When hexagonal GdTa7O19 (space group P-6c2) is calculated with DFT (r2SCAN), the ρ is 8.60 g/cm3, the E_compound − E_competing phases is -7 meV per atom and the cohesive energy is 7.41 eV per atom.
When chalcopyrite ZnSiP2 (temperature: 300, grain: 20) is calculated with DFT (r2SCAN), the largest principal value of the r2SCAN BTE lattice thermal conductivity tensor at 300 K is 27.88 W m⁻¹ K⁻¹, the average lattice thermal conductivity κL at 300 K without isotope scattering (Boltzmann transport equation, r2SCAN) is 28.60 W m⁻¹ K⁻¹, the Γ_4ph/Γ_total of heat-carrying phonons at 300 K (r2SCAN, BTE) is 6.0 %, the phonon mean free path at 50% cumulative lattice thermal conductivity at 300 K (BTE, r2SCAN) is 516.7 nm, the lattice thermal conductivity κa at 300 K from r2SCAN BTE calculations is 27.52 W m⁻¹ K⁻¹ and the κph(300 K) parallel to b from the Peierls–Boltzmann equation at the r²SCAN level is 27.52 W m⁻¹ K⁻¹.
When tetragonal CoZn2Al6 (space group I4/mmm) is calculated with DFT (r2SCAN), the ρ is 3.97 g/cm3, the E_compound − E_competing phases is 71 meV per atom, the cohesive energy is 3.35 eV per atom and the DOS at the Fermi level is 0.35 per eV per atom.
When rhombohedral Al2Si7As2 (space group R3m) is calculated with Boltzmann transport with scattering in proportion to the density of states (r2SCAN's bands fitted to HSE06's, with spin-orbit coupling), the S (undoped, T = 300 K, τ⁻¹ ∝ DOS) is -203 μV K⁻¹, the n-type Seebeck coefficient S (n = 10²⁰ cm⁻³, T = 300 K, scattering rate ∝ DOS) is -121 μV K⁻¹ and the Seebeck coefficient at 300 K and a hole concentration of 10²⁰ cm⁻³ (scattering rate proportional to the DOS) is 101 μV K⁻¹.
We ran DFT (r2SCAN) on Li3Ga3Ge (space group P-4m2) and found that its magnetic moment per atom is 0.00 Bohr magnetons per atom.
When monoclinic Ba7Ir6O19 (space group C2/m) is calculated with DFT (r2SCAN), the maximum atomic magnetic moment μ_max is 0.28 Bohr magnetons, the magnetization is 0.00 T and the lowest energy among non-FM spin configurations, referenced to FM is -7 meV per magnetic atom.
We ran DFT (r2SCAN) on orthorhombic VRuRh3Ir (space group Amm2) and found that its K0 is 297 GPa.
We ran r2SCAN+rVV10 on hexagonal NaBaP (space group P-62m) and found that its cell volume per atom is 28.1 A^3/atom. Experiment gives NaBaP (P-62m) a volume of 28.37 Å³/atom (diffraction).
When hexagonal Mg2W3O8 (space group P6_3mc) (temperature: 300) is calculated with DFT (r2SCAN), the largest principal value of the r2SCAN BTE lattice thermal conductivity tensor at 300 K is 23.90 W m⁻¹ K⁻¹, the average lattice thermal conductivity κL at 300 K without isotope scattering (Boltzmann transport equation, r2SCAN) is 20.14 W m⁻¹ K⁻¹, the Γ_4ph/Γ_total of heat-carrying phonons at 300 K (r2SCAN, BTE) is 2.0 %, the phonon mean free path at 50% cumulative lattice thermal conductivity at 300 K (BTE, r2SCAN) is 104.5 nm, the lattice thermal conductivity κa at 300 K from r2SCAN BTE calculations is 23.90 W m⁻¹ K⁻¹ and the κph(300 K) parallel to b from the Peierls–Boltzmann equation at the r²SCAN level is 23.90 W m⁻¹ K⁻¹.
We ran derived from AMSET without the carriers' screening of phonons (r2SCAN's bands fitted to HSE06's, with spin-orbit coupling), and from the phonons' Boltzmann equation (r2SCAN+rVV10) on CsNaSn2Sb2 (space group R-3m) and found that its maximum n-type thermoelectric figure of merit at 600 K (κL scaled from 300 K) is 1.91.
When the (121) monoclinic Li2MgNiO4 surface (space group P2/c) (spin polarization neglected) is calculated with DFT (r2SCAN), the surface energy is 1.15 J/m².
We ran DFT (r2SCAN) on tetragonal Ba2HfO4 (space group I4/mmm) and found that its E_form is -3.42 eV per atom.
When cubic MgO2 (space group Pa-3) is calculated with DFT (r2SCAN), the ρ is 3.31 g/cm3, the E_compound − E_competing phases is 121 meV per atom and the cohesive energy is 4.33 eV per atom. As measured, it has a density of 3.3 g/cm³ and a cohesive energy of 303.6 kcal/mol, or 4.388 eV per atom (single crystal, atomization enthalpy at 298.15 K).
We ran DFT (r2SCAN) on hexagonal La3ThSi8 (space group P6/mmm) and found that its cell volume per atom is 21.4 A^3/atom.
We ran r2SCAN, static, by perturbation theory on monoclinic HgAl2Te4 (space group Pc) and found that its static powder d_eff is 43.32 pm/V and its largest zero-frequency second-harmonic coefficient d for co-polarized fields is 87.78 pm/V.
When rhombohedral NiFeO3 (space group R-3) is calculated with DFT (r2SCAN), the modulus of rigidity is 71 GPa and the elastic modulus (E) is 192 GPa.
We ran strained cells' levels (r2SCAN, without spin-orbit coupling) on Ag2MgSiTe4 (space group I-42m) (temperature: 600, bands: hse06, carriers: electrons, doping: 19) and found that its conduction-band deformation potential is 4.1 eV.
When tetragonal Na3PrN (space group P4/nmm) is calculated with DFT (r2SCAN), the ρ is 2.56 g/cm3, the E_compound − E_competing phases is 42 meV per atom and the DOS at the Fermi level is 0.35 per eV per atom.
We ran DFT (r2SCAN) on the (001) surface of AgCuCdSiSe4 (space group I-4) (remark: may be polar) and found that its surface energy is 0.96 J/m².
When the (110) surface of Nb3W (space group Immm) is calculated with DFT (r2SCAN), the surface energy is 2.82 J/m².
When orthorhombic Hg3Te2I2 (space group Cmm2) is calculated with r2SCAN+rVV10, the cell volume per atom is 37.0 A^3/atom. When Hg3Te2I2 (C2/c) is measured, the volume is 34.77 Å³/atom (diffraction).
We ran DFT (r2SCAN) on rhombohedral Cr2Rh4Ga7 (space group R-3m) and found that its modulus of rigidity is 63 GPa and its elastic modulus (E) is 166 GPa.
When the (100) monoclinic TiNb2 surface (space group P2_1/m) is calculated with r2SCAN+rVV10, the WF is 3.65 eV.
When CaC6 (space group P6/mmm) is calculated with phonons alone in r2SCAN, at 300 K, the electronic mean free path ℓ at T = 300 K calculated with r²SCAN is 5.0 nm.
We ran hybrid DFT (HSE06) on trigonal Ge3SeS2 (space group P3m1) and found that its calculated Eg is 0.56 eV.
We ran Boltzmann equation in PET-MAD, on a structure that the potential relaxed and DFT didn't on rhombohedral Ag7Mg3Co7Pt3Au6O26 (space group R3) (temperature: 300, grain: 50) and found that its Γ_4ph/Γ_total of heat-carrying modes (300 K, BTE, ML potential) is 8.8 %, its MFP below which phonons contribute 50% of κ_lat at 300 K (ML potential, BTE) is 107.2 nm, its κph(300 K) along a from Boltzmann transport with a machine-learned force field is 9.62 W m⁻¹ K⁻¹, its BTE-calculated LTC along the b axis at 300 K using a machine-learning force field (MLFF) is 9.62 W m⁻¹ K⁻¹, its phonon thermal conductivity along the c axis at 300 K from the BTE with an ML potential is 13.10 W m⁻¹ K⁻¹ and its mean phonon thermal conductivity κph at 300 K and 50 nm grain size from the Boltzmann transport equation with a machine-learned interatomic potential is 4.18 W m⁻¹ K⁻¹.
We ran r2SCAN+rVV10 on orthorhombic CsCuZrSe3 (space group Cmcm) and found that its E_form is -1.35 eV per atom.
We ran DFT (r2SCAN) on cubic Ca3InO4 (space group Pm-3m) and found that its K0 is 118 GPa.
We ran G0W0@r2SCAN on rhombohedral Sn6Bi3Sb (space group R3m) (start: r²SCAN) and found that its G0W0 electron lifetime at 2 eV is 8.6 fs, its G₀W₀ IMFP for 2 eV electrons is 11.3 nm, its quasihole lifetime at 2 eV from one-shot GW is 7.0 fs, its G0W0 hole inelastic mean free path at 2 eV is 6.4 nm and its G₀W₀ IMFP for 5 eV electrons is 2.9 nm.
We ran DFT (r2SCAN) on monoclinic CuGeAsTe (space group P2_1/c) and found that its E_form is -0.05 eV per atom.
When BaPb2F6 (space group P-62m) is calculated with hybrid DFT (HSE06), the calculated direct band gap is 4.76 eV and the calculated electronic band gap Eg with SOC included is 4.12 eV.
We ran hybrid DFT (HSE06) on tetragonal CaFeN (space group P4/mmm) (temperature: 300) and found that its fraction of the scattering of heat-carrying phonons arising from four-phonon (4ph) processes in an HSE06 Boltzmann transport calculation at 300 K is 8.1 % and its thermal-conductivity-weighted median phonon mean free path at 300 K from HSE06 BTE calculations is 46.6 nm.